At the DFT-r2SCAN level, NiThGe [#129] shows an average volume per atom of 20 A^3/atom. According to DFT-r2SCAN, ZrHf<sub>24</sub>Si<sub>7</sub>O<sub>64</sub> [#111] has an average volume per atom of 11 A^3/atom. At the DFT-r2SCAN level, magnesium germanium diphosphide [#33] shows an average volume per atom of 22 A^3/atom. At the DFT-r2SCAN level, Zr<sub>4</sub>O<sub>2</sub>N<sub>3</sub> [#194] shows an average volume per atom of 12 A^3/atom. According to r2SCAN+rVV10, BeCuAgSiTe<sub>4</sub> [#82] has an average volume per atom of 26 A^3/atom. According to DFT-r2SCAN, NbNi6Al [Pm-3m] has an average volume per atom of 11 A^3/atom. At the r2SCAN+rVV10 level, Ca<sub>3</sub>GeSe<sub>2</sub>S<sub>2</sub> [#8] shows an average volume per atom of 24 A^3/atom. At the r2SCAN+U level, NiV2O6 [C2/m] shows an average volume per atom of 13 A^3/atom. Experimentally, NiV2O6 (P-1) has a volume of 10.88 Å³/atom (diffraction).